Computed values

At the DFT (r2SCAN) level, the (112) surface of BaBr2F8 (I-4) (another cut) (remark: may be polar) shows a surface energy per unit area of 0.3 J m-2.
According to DFT (r2SCAN), Pd3Au3Zn2Al4 (Immm) has a ρ_calc of 10.66 g/cm^3, a ΔE vs. competing phases of 59 meV/atom, a cohesive energy of the solid of 3.87 eV atom⁻¹ and a density of states at the Fermi energy of 0.24 per eV per atom.
At the DFT (r2SCAN) level, V2CSe2 (No. 164) shows a mean atomic volume of 15 Å³ per atom.
According to r2SCAN+U, Ni16CoSi7O32 (No. 215) (remark: the magnetic order is undecided) has a magnetic moment per atom of 0.2 μB/atom.
At the r2SCAN+rVV10 level, the (10-1) facet of cobalt telluride (CoTe3) (No. 10) (without spin polarization) shows a surface energy per unit area of 0.4 J m-2.
According to r2SCAN+rVV10, Bi3AsSe3 (No. 11) has a magnetic moment per atom of 0.0 μB/atom.
According to hybrid DFT (HSE06), lithium copper hafnium telluride (LiCu3HfTe4) (No. 215) has a calculated lowest direct bandgap of 2.67 eV.
At the r2SCAN+U level, Ca2Fe2O5 (Pnma) shows a lowest energy change on exchanging the positions of two dissimilar atoms of 2.31 eV.
According to DFT (PBEsol), the (10-10) facet of molybdenum zinc nitride (Mo2ZnN) (No. 194) has a work function of 5.0 eV.
According to hybrid DFT (HSE06), Si2(CN2)N2 (No. 41) has a calculated lowest direct bandgap of 5.82 eV.
At the the study of adsorption in HSE06 (starting from r2SCAN's structures) level, the (001) surface of W5ReSi12 (Cmme) shows a HSE06 adsorption energy of Cl of -1.09 eV.
According to DFT (r2SCAN), LaYbYHfSe6 (No. 146) has a mean atomic volume of 28 Å³ per atom.
According to r2SCAN+rVV10, potassium sodium gallium telluride (KNa3Ga4Te8) (No. 4) has an enthalpy of formation of -0.7 eV atom⁻¹.
According to DFT (r2SCAN), Y2Ge3O9 (P63/m) has an enthalpy of formation of -2.5 eV atom⁻¹.
According to r2SCAN+rVV10, NiAs-type palladium monoantimonide(10-10) has a surface energy per unit area of 1.0 J m-2.
At the DFT (r2SCAN) level, actinium ruthenium germanide (AcRu2Ge2) (No. 139) shows an enthalpy of formation of -0.7 eV atom⁻¹.
According to DFT (r2SCAN), calcium hafnium oxide (Ca2HfO4) (No. 26) has a ΔE vs. competing phases of 54 meV/atom.
At the DFT (r2SCAN) level, intermetallic Ni8Ir18Sn (No. 71) shows a shear modulus μ of 152 GPa and a Young's modulus of elasticity of 394 GPa.
According to the study of adsorption in HSE06 (starting from r2SCAN's structures), the (0001) surface of ZnAl (R-3m) has a HSE06 adsorption energy of Cl of -0.66 eV.
At the hybrid DFT (HSE06) level, 3R beta-cuprous thiocyanate (No. 160) shows a calculated lowest direct bandgap of 3.76 eV. Experimentally, CuSCN (rhombohedral beta-CuSCN, R3m) has a smallest direct gap of 3.84 eV (film, UV-vis absorption).
According to DFT (r2SCAN), cesium hydride (Cs5H4) (No. 164) has an enthalpy of formation of -0.2 eV atom⁻¹.
At the DFT (r2SCAN) level, barium tantalum oxide (Ba7Ta8O24) (No. 221) (metal: Ba) shows a cathodic limit vs. Ba of 0.75 V, a Q_red (first step, Ba uptake) of 37 mAh/g, an oxidation potential vs. Ba metal of 1.11 V and a Ba capacity of the first oxidation step of 42 mAh/g.
According to DFT (r2SCAN), BaLaCuTiO6(102) (No. 123) has a surface energy per unit area of 1.3 J m-2.
According to hybrid DFT (HSE06), molybdenum iron silicide (Mo20FeSi42) (No. 3) has a calculated bandgap of 0.5 eV.
According to r2SCAN+rVV10, ScSb3Te6 (No. 166) has a shear modulus μ of 19 GPa and a Young's modulus of elasticity of 47 GPa.
According to r2SCAN+D4, Nb2TeBr3 (C2/m) has a ρ_calc of 5.74 g/cm^3.
According to DFT (r2SCAN), NiAs-type CuSn has a compression modulus of 90 GPa.
According to r2SCAN+rVV10, AgHg2BSe4 (No. 1) (without spin polarization) has an enthalpy of formation of -0.2 eV atom⁻¹.
At the DFT (r2SCAN) level, the (100) surface of Mg5Zn2O7 (Cmc21) (another cut) shows a surface energy per unit area of 1.4 J m-2.
At the DFT (r2SCAN) level, intermetallic CuAl(111) (No. 221) shows a work function of 4.6 eV.
According to DFT (r2SCAN), the (011) facet of zinc tantalum oxide (Zn3Ta4O13) (No. 2) has a valence band maximum below the vacuum level of 7.1 eV.
At the HSE06+D3 level, cesium tantalum antimonide (CsTaSb2) (No. 122) shows a mean atomic volume of 43 Å³ per atom.